Computed values

| compound | symmetry | case | expt. | theory | remark | result |
|---|---|---|---|---|---|---|
| rutile SnO2 | P42/mnm | -2.4% biaxial strain in the (100) plane | unstrained SnO2 (P42/mnm): volume = 11.91 Å³/atom (diffraction) | PET-OMat-S+D3(BJ) (machine-learned potential) | - | atomic volume 12.2 Å3/atom |
| CdBeSi2As4 | I-4, tetragonal | - | - | DFT-PBEsol | doubtful | average high-frequency dielectric constant 12.58; mean long-wavelength refractive index 3.547 |
| NbO2At | Cmcm, orthorhombic | - | - | rVV10 | - | atomic volume 20.4 Å3/atom |
| Sr2Ru4Ge2AsP | Amm2 | - | - | r2SCAN+SOC | - | computed bandgap energy 0.00 eV |
| AuK3I2 | I4/mmm, tetragonal | - | - | rev-vdW-DF2 | - | atomic volume 41.9 Å3/atom |
| ordered Si0.5Ge0.5S1.5Se0.5 | P1, triclinic | - | - | HSE06+D3(BJ) | - | computed bandgap energy 2.89 eV |
| SiS2 | P21/c, monoclinic | - | - | TPSSh | - | computed bandgap energy 3.92 eV |
| GaY2 | I4/mmm, tetragonal | - | - | DFT (r2SCAN) | - | formation enthalpy -0.45 eV atom⁻¹ |